Crystal & Symmetry & System & Functional & Result & measured \\
\hline
RuPt5Ge2Si & Pm & - & GGA-PBE & density 14.86 g/cm³; mean distance to the nearest neighbour 2.444 Å; lattice constant a 6.413 Å; lattice constant b 3.759 Å; lattice constant c 6.476 Å; β of the conventional cell 116.6 ° & - \\
Al2Ga2SbPAs2 & Ama2 & - & r²SCAN & density 4.356 g/cm³; mean distance to the nearest neighbour 2.450 Å; lattice constant a 8.119 Å; lattice constant b 8.126 Å; lattice constant c 11.46 Å & - \\
yttrium aluminum nitride (YAlN2) & P-4m2 & - & GGA-PBEsol & density 4.309 g/cm³; mean distance to the nearest neighbour 2.025 Å; lattice constant a 3.405 Å; lattice constant c 4.783 Å; mean distance from the Y site to its 4 nearest neighbours 2.214 Å & - \\
vanadium niobium oxide (VNbO4) & Pbcn & - & GGA-PBEsol & density 5.443 g/cm³; mean distance to the nearest neighbour 1.958 Å; lattice constant a 4.578 Å; lattice constant b 11.47 Å; lattice constant c 4.828 Å; shortest distance from V to another atom 1.952 Å & - \\
Ge3Pb2C3 & P3m1 & - & GGA-PBEsol & density 8.198 g/cm³; mean distance to the nearest neighbour 2.085 Å; lattice constant a 3.031 Å; lattice constant c 17.02 Å; mean distance from the Pb site to its first shell of neighbours 2.859 Å & - \\
LaFeAl2O6 & P4/mmm & - & GGA-PBE & density 5.497 g/cm³; mean distance to the nearest neighbour 2.002 Å; lattice constant a 3.742 Å; lattice constant c 7.437 Å; mean distance from the Fe site to its 12 nearest neighbours 2.612 Å & - \\
cotunnite-type SrH2 & - & - & GGA-PBEsol & density 3.471 g/cm³; mean distance to the nearest neighbour 2.449 Å; lattice constant a 6.248 Å; lattice constant b 3.812 Å; lattice constant c 7.201 Å; mean distance from the Sr site to its 9 nearest neighbours 2.558 Å & density 3.27 g/cm³ (distorted PbCl2 type), a = 6.382, b = 3.874, c = 7.322 Å (powder X-ray diffraction, on the paper's own axes) \\
ZnSiN2 & P3m1 & - & GGA-PBEsol & density 4.825 g/cm³; mean distance to the nearest neighbour 1.781 Å; lattice constant a 3.044 Å; lattice constant c 5.210 Å; mean distance from the Zn site to its 4 nearest neighbours 1.974 Å & - \\
cubic spinel In2CdO4 & - & +1.5% uniaxial strain along [110] & GGA-PBE & density 6.606 g/cm³; mean distance to the nearest neighbour 2.214 Å; shortest distance from Cd to its first shell of neighbours 2.235 Å; longest distance from Cd to its first shell of neighbours 2.243 Å; mean transverse strain -0.505 % & unstrained In2CdO4 (spinel, Fd-3m): density 6.92 g/cm³ (powder) \\
rock-salt SnTe & Fm-3m & +1.5% biaxial strain in the (001) plane & GGA-PBEsol & density 6.394 g/cm³; mean distance to the nearest neighbour 3.143 Å; shortest distance from Te to its first shell of neighbours 3.143 Å; longest distance from Te to its first shell of neighbours 3.190 Å; strain normal to the (001) plane -0.019 % & unstrained SnTe (NaCl structure, Fm-3m): density 6.51 g/cm³ \\
lanthanum yttrium lutetium oxide (La2YLuO6) & P3m1 & P3m1 order with 30% unlike pairs & GGA-PBE & density 7.100 g/cm³; mean distance to the nearest neighbour 2.322 Å; lattice constant a 3.791 Å; lattice constant c 23.97 Å & - \\
magnesium nitride (Mg4N) & Pm-3m & - & GGA-PBE & density 2.150 g/cm³; mean distance to the nearest neighbour 2.389 Å; lattice constant a 4.412 Å; mean distance from the Mg site to its first shell of neighbours 2.815 Å & - \\
InGaSb2 & P3m1 & - & GGA-PBEsol & density 5.628 g/cm³; mean distance to the nearest neighbour 2.698 Å; lattice constant a 4.453 Å; lattice constant c 7.355 Å; mean distance from the In site to its 4 nearest neighbours 2.788 Å & - \\
Ni3Al intermetallic & P-6m2 & - & GGA-PBEsol & density 7.524 g/cm³; mean distance to the nearest neighbour 2.434 Å; lattice constant a 2.582 Å; lattice constant c 7.761 Å; mean distance from the Ni site to its 12 nearest neighbours 2.519 Å & Ni3Al (Pm-3m): density 7.5 g/cm³ \\
calcium bismuth tantalum oxide (Ca2BiTaO6) & P4/mmm & - & GGA-PBE & density 6.168 g/cm³; mean distance to the nearest neighbour 2.231 Å; lattice constant a 4.242 Å; lattice constant c 8.469 Å; mean distance from the Ca site to its 12 nearest neighbours 3.001 Å & - \\
Zn4SnSe4Te & R3m & - & GGA-PBE & density 4.460 g/cm³; mean distance to the nearest neighbour 2.502 Å; lattice constant a 4.091 Å; lattice constant c 63.47 Å; mean distance from the Zn site to its 6 nearest neighbours 3.243 Å & - \\
Mn2PBr & P3m1 & - & rev-vdW-DF2 & density 4.273 g/cm³; mean distance to the nearest neighbour 2.352 Å; lattice constant a 3.870 Å; lattice constant c 6.616 Å; mean distance from the Br site to its 3 nearest neighbours 2.575 Å & - \\
O3-TiNaO2 & - & - & GGA-PBEsol & density 4.115 g/cm³; mean distance to the nearest neighbour 2.127 Å; lattice constant a 2.955 Å; lattice constant c 16.46 Å; mean distance from the Ti site to its 6 nearest neighbours 2.058 Å & a = 3.037, c = 16.26 Å (powder XRD) \\
Ti3C2Cr & P63/mmc & - & GGA-PBEsol & density 5.170 g/cm³; mean distance to the nearest neighbour 2.195 Å; lattice constant a 3.000 Å; lattice constant c 18.10 Å; mean distance from the Cr site to its 6 nearest neighbours 2.725 Å & - \\
magnesium tin oxide (MgSnO2) & Pmn21 & - & GGA-PBEsol & density 4.975 g/cm³; mean distance to the nearest neighbour 2.039 Å; lattice constant a 3.339 Å; lattice constant b 6.442 Å; lattice constant c 5.430 Å; mean distance from the Sn site to its 4 nearest neighbours 2.337 Å & - \\
ZnMgGe2O4 & Cm & - & r²SCAN & density 4.816 g/cm³; mean distance to the nearest neighbour 1.940 Å; lattice constant a 11.05 Å; lattice constant b 6.140 Å; lattice constant c 6.093 Å; β of the conventional cell 94.13 ° & - \\
Ga3AlIn4N7As & Pm & - & GGA-PBE & density 6.056 g/cm³; mean distance to the nearest neighbour 2.049 Å; lattice constant a 8.178 Å; lattice constant b 3.457 Å; lattice constant c 8.431 Å; β of the conventional cell 92.68 ° & - \\
CSi2O6 & C222 & - & GGA-PBE & density 2.541 g/cm³; mean distance to the nearest neighbour 1.493 Å; lattice constant a 4.937 Å; lattice constant b 8.202 Å; lattice constant c 5.298 Å; mean distance from the C site to its 4 nearest neighbours 1.385 Å & - \\
W4Ti3 intermetallic & I4mm & - & GGA-PBEsol & density 12.98 g/cm³; mean distance to the nearest neighbour 2.647 Å; lattice constant a 2.647 Å; lattice constant c 32.09 Å; mean distance from the Ti site to its 12 nearest neighbours 2.858 Å & - \\